First-principles data

We ran PBEsol+D3(BJ)+SOC on AgCuAl in Imm2 and found that its computed band gap is 0.00 eV. When Mo2S2SeTe in P3m1 (+1% biaxial strain in the (0001) plane) is calculated with PBE0, the computed band gap is 1.29 eV. When magnesium orthogermanate in P-3m1 (biaxially strained by +1% in the (0001) plane) is calculated with LDA, the computed band gap is 3.17 eV. When Mg2GeO4 (spinel, Fd-3m) is measured, the optical gap is 5.1 eV (film, spectroscopic ellipsometry). We ran vdW-DF-cx on VSSe in P3m1 (biaxially strained by +2% in the (0001) plane) and found that its computed band gap is 0.00 eV. When Ti3Ir3Ge2Si in P3 is calculated with PBE, the computed band gap is 0.00 eV. We ran GFN1-xTB (tight binding) on WMoSe4 in Pmmn (uniaxial strain ∥ [010]: -1%) and found that its computed band gap is 1.21 eV. In the lab, Mo0.5W0.5Se2 (monolayer, P63/mmc) shows an optical gap of 1.57 eV (monolayer, 300 K, photoluminescence). When Sc2Ge2Te5 in P-3m1 (at 4 GPa) is calculated with PBE, the computed band gap is 0.29 eV. We ran GW (G0W0 from PBE) on LuGaO3 in P3m1 (-3.6% equibiaxial strain in (0001), other strain components zero) (remark: doubtful: the step to a band edge, which was taken from another method's bands, may not hold here) and found that its computed band gap is 0.50 eV. We ran PBE on Cs2NaInF6 in Fm-3m and found that its computed band gap is 5.28 eV. We ran HSE06@PBE on Ga4AlAs3Sb2 in Cm (-0.8% biaxial strain in the (001) plane) and found that its computed band gap is 0.69 eV. We ran PBE+D3(BJ) on NbW3Se8 in Imm2 (+3% shear, axes [001] and [010]) and found that its computed band gap is 0.00 eV. When GaAl2BN4 in Pm is calculated with LDA, the computed band gap is 3.98 eV. When Ti7NiSi8 in Pm (biaxially strained by +2.4% in the (001) plane) is calculated with LDA, the computed band gap is 0.00 eV. We ran rSCAN on cubic strontium titanate (at 20 GPa) and found that its computed band gap is 2.41 eV. In the lab, SrTiO3 (Pm-3m) at ambient pressure shows a band gap of 3.2 eV (bulk). We ran LDA on WMoO6 in P2_1/m (biaxially strained by +0.75% in the (001) plane) and found that its computed band gap is 1.05 eV. We ran HSE06 on LaAgOTe in P3m1 and found that its computed band gap is 0.41 eV. We ran r2SCAN on La2Ag4ZnPb in R-3m and found that its computed band gap is 0.00 eV. When chalcopyrite silver aluminum telluride (+2.25% equibiaxial strain in (001), other strain components zero) is calculated with HSE06@PBE, the computed band gap is 1.68 eV. When unstrained AgAlTe2 (chalcopyrite, I-42d) is measured, the band gap is 2.35 eV. We ran PBE0 on HgMgSeTe in Pmm2 (constrained to the HgCdSeTe lattice) and found that its computed band gap is 1.65 eV. When SnSiO4 in Pmn2_1 (biaxially strained by -0.5% in the (001) plane) is calculated with HSE06@PBE, the computed band gap is 3.61 eV. We ran PBE on calcium carbonate in Pnma (uniaxial strain ∥ [001]: +1%) and found that its computed band gap is 4.69 eV. When calcite-type indium borate (-4.5% equibiaxial strain in (10-10), other strain components zero) is calculated with PBEsol, the computed band gap is 3.60 eV. Experimentally, unstrained InBO3 (calcite type, R-3c) has a band gap of 5.3 eV (powder). When Al3NSb2 in P3m1 is calculated with r2SCAN, the computed band gap is 0.00 eV. We ran HSE06@PBE on GeSi2N4 in Cc (uniaxial strain ∥ [010]: -1.6%) and found that its computed band gap is 4.83 eV. We ran HSE06@PBE on InAlO3 in R3 (+2.25% equibiaxial strain in (0001), other strain components zero) and found that its computed band gap is 3.65 eV. We ran LDA on a 2D sheet of carbon (-0.5% in-plane uniaxial strain perpendicular to the shortest lattice vector) and found that its computed band gap is 0.00 eV. We ran LDA on a 2D sheet of SnSb2Te4 and found that its computed band gap is 0.54 eV. We ran HSE06@PBE on gallium nitride (uniaxial strain ∥ [1-100]: -1.2%) and found that its computed band gap is 3.19 eV. When unstrained GaN (2H, P63mc) is measured, the band gap is 3.39 eV (300 K). We ran HSE06+D3(BJ) on Cd4Hg2SSe5 in P3m1 (uniaxial strain ∥ [0001]: +1%) and found that its computed band gap is 0.77 eV. When PtNiGeSi in Pm (at 7.5 GPa) is calculated with rVV10, the computed band gap is 0.00 eV. We ran GW (G0W0 from PBE) on In2YAlN4 in P3m1 and found that its computed band gap is 1.21 eV. When FeSi-type cobalt monosilicide is calculated with rev-vdW-DF2, the computed band gap is 0.00 eV.